DFT results

Q: What does r2SCAN+rVV10 give for CuAl2 in P21/m?
A: The volume is 14.1 Å^3/atom.
Experimentally, CuAl2 (I4/mcm) has a volume of 14.96 Å³/atom (diffraction).

Task: estimate the evGW@r2SCAN result for SbTeS<sub>2</sub> in P1, No. 1 (on the lattice of AsTeS2).
Answer: calculated band gap E<sub>g</sub> 1.19 eV

Task: estimate the MVS result for TiZrSb<sub>2</sub>O in C2/m, No. 12.
Answer: calculated band gap E<sub>g</sub> 0.00 eV

Q: What does PBEsol give for YSrSi in P4/nmm, No. 129 (remark: without LO-TO splitting)?
A: The top zone-centre optical mode is 236 cm⁻¹.

Task: estimate the PET-OMat-S (machine-learned potential) result for AlNaSiSe<sub>4</sub> in I-4, No. 82.
Answer: lowest zone-center optical phonon frequency (negative if imaginary) 56.09 cm⁻¹

Task: estimate the r2SCAN result for Nb<sub>2</sub>Ca<sub>4</sub>O<sub>9</sub> in P6<sub>3</sub>/m, No. 176.
Answer: lowest zone-center optical phonon frequency (negative if imaginary) -75.22 cm⁻¹, average high-frequency dielectric constant 3.639, long-wavelength refractive index n<sub>∞</sub> averaged over polarisation directions 1.908 and birefringence Δn (n<sub>e</sub> − n<sub>o</sub>) -0.129

Q: What does LDA give for TiCo<sub>2</sub>Si<sub>2</sub> in I4/mmm, No. 139?
A: The volume is 12.2 Å^3/atom.

Q: What does r2SCAN give for Cu<sub>4</sub>ZnNb in F-43m, No. 216?
A: The enthalpy of formation is 0.09 eV per atom.

Task: estimate the PBEsol result for OsRbF<sub>6</sub> in R-3m, No. 166.
Answer: volume 16.9 Å^3/atom

Task: estimate the HSE06 result for scheelite scandium orthovanadate (+0.75% biaxial strain in the (001) plane).
Answer: calculated band gap E<sub>g</sub> 3.96 eV
Experiment gives unstrained ScVO4 (I41/amd) an optical gap of 3.49 eV (77 K, lowest band of the luminescence excitation spectrum).

Q: What does MACE-MPA-0 (machine-learned potential) give for AlLaOTe<sub>2</sub> in Pca2<sub>1</sub>, No. 29?
A: The volume is 25.2 Å^3/atom.

Q: What does RS-DDH give for TlLiNa<sub>2</sub>I<sub>4</sub> in Cmmm, No. 65 (+0.5% biaxial strain in the (010) plane)?
A: The calculated band gap E<sub>g</sub> is 4.28 eV.

Q: What does HSE06 give for Ag<sub>2</sub>RbH<sub>2</sub>F in I4/mmm, No. 139?
A: The calculated minimum vertical band gap is 2.206 eV and the directional harmonic mean hole mass ⟨1/m<sub>h</sub>*⟩⁻¹ is 0.280 m_e.

Q: What does PET-OMAD-S (machine-learned potential) give for Ti<sub>4</sub>C<sub>2</sub>SiSn in P-6m2, No. 187?
A: The elastic stiffness coefficient c<sub>44</sub> is 114.9 GPa, the Poisson's ratio (Voigt–Reuss–Hill average) is 0.226, the isotropic aggregate V<sub>P</sub> is 7.111 km s⁻¹, the polycrystalline transverse sound velocity is 4.232 km s⁻¹ and the Debye temperature (elastic) is 585.0 K.

Q: What does r2SCAN give for CuHfGe in P6<sub>3</sub>/mmc, No. 194?
A: The enthalpy of formation is -0.48 eV per atom.

Task: estimate the r2SCAN result for Al<sub>5</sub>InAs<sub>3</sub>Sb<sub>3</sub> in P3m1, No. 156.
Answer: lowest zone-center optical phonon frequency (negative if imaginary) 34.70 cm⁻¹